When PbAu2(CN)4 (space group I4/mmm, no. 139) is calculated with r2SCAN+rVV10, the V/N is 17.2 Å3/atom.
We ran r2SCAN on NaCl-type ThSe and found that its V/N is 26.2 Å3/atom. In experiments on ThSe (Fm-3m), the volume is 25.35 Å³/atom (diffraction).
When Li2SeO4·H2O (space group P21, no. 4) is calculated with r2SCAN, the V/N is 11.2 Å3/atom. In the lab, it shows a volume of 11.30 Å³/atom (293 K, diffraction).
We ran r2SCAN on LiBe2BS4 (space group I-42m, no. 121) and found that its V/N is 14.6 Å3/atom.
When Li3La (space group Cmcm, no. 63) is calculated with r2SCAN, the V/N is 25.4 Å3/atom.
When NaBaAs (space group P-62m, no. 189) is calculated with r2SCAN+rVV10, the V/N is 29.8 Å3/atom.
When MgPd2Sn (space group I4/mmm, no. 139) is calculated with r2SCAN, the V/N is 16.7 Å3/atom.
We ran r2SCAN on ZrIrSi (space group Pnma) and found that its V/N is 16.0 Å3/atom.
We ran r2SCAN on WP2 (space group Cmc21) and found that its V/N is 14.8 Å3/atom. As measured, it has a volume of 14.64 Å³/atom (diffraction).
We ran HSE06 on GaSnSbO6 (space group P312) and found that its V/N is 11.0 Å3/atom.
We ran r2SCAN on ScZrP (space group Pnma, no. 62) and found that its V/N is 18.3 Å3/atom.
We ran r2SCAN+rVV10 on BrCl2 (space group Cmce) and found that its V/N is 27.7 Å3/atom.
When GaSn2Br4Cl (space group I4/mcm, no. 140) is calculated with r2SCAN, the V/N is 29.6 Å3/atom.
We ran r2SCAN on NaCuTe (space group Pnma, no. 62) and found that its V/N is 21.8 Å3/atom. As measured, NaCuTe (P4/nmm) has a volume of 22.73 Å³/atom (diffraction).
When AgHgAuS2 (space group C2/c) is calculated with r2SCAN+rVV10, the V/N is 22.0 Å3/atom.
We ran r2SCAN on ZrPdP (space group Pnma, no. 62) and found that its V/N is 15.9 Å3/atom.
We ran r2SCAN on ZnNi(CN)4 (space group Cmcm, no. 63) (without spin polarization) and found that its V/N is 16.6 Å3/atom.
We ran r2SCAN+D4 on Ga(NO2)(NO3)4 (space group C2, no. 5) and found that its V/N is 12.4 Å3/atom. As measured, it has a volume of 12.78 Å³/atom (173 K, diffraction).
When LuSeBr (space group Pmmn, no. 59) is calculated with HSE06+D3, the V/N is 28.1 Å3/atom.
When BaPt2Cd4 (space group P42/mnm) is calculated with r2SCAN, the V/N is 22.7 Å3/atom. Experimentally, it has a volume of 22.34 Å³/atom (293 K, diffraction).
We ran r2SCAN on defect chalcopyrite HgGa2Se4 and found that its V/N is 26.1 Å3/atom.
When LiWSiN3 (space group P63mc) is calculated with r2SCAN, the V/N is 9.7 Å3/atom.
We ran r2SCAN+rVV10 on AuBr2Cl (space group C2/m, no. 12) and found that its V/N is 30.1 Å3/atom.
We ran r2SCAN on K2NbSbO6 (space group Fm-3m) and found that its V/N is 12.6 Å3/atom.
When Na2Tl (space group Immm, no. 71) is calculated with r2SCAN, the V/N is 28.5 Å3/atom. Experimentally, Na2Tl (C2221) has a volume of 30.14 Å³/atom (diffraction).
When Mg2PtP (space group P63/mmc, no. 194) is calculated with PBEsol, the V/N is 16.8 Å3/atom.
When KScS2 (space group R-3m, no. 166) is calculated with r2SCAN, the V/N is 23.1 Å3/atom. When it is measured, the volume is 22.76 Å³/atom (292 K, diffraction).
We ran r2SCAN on ThMn2Si2 (space group I4/mmm, no. 139) and found that its V/N is 17.6 Å3/atom. In experiments on it, the volume is 16.97 Å³/atom (diffraction).
When CuInSi2As4 (space group P-42m, no. 111) is calculated with HSE06, the V/N is 22.4 Å3/atom.
When MgCo2O4 (space group Fd-3m, no. 227) is calculated with r2SCAN+U, the V/N is 9.4 Å3/atom.
When Pd2HgP2S2 (space group P21/c, no. 14) is calculated with r2SCAN+rVV10, the V/N is 20.8 Å3/atom.
We ran r2SCAN on BeSnB2O5 (space group P21/c, no. 14) and found that its V/N is 11.0 Å3/atom.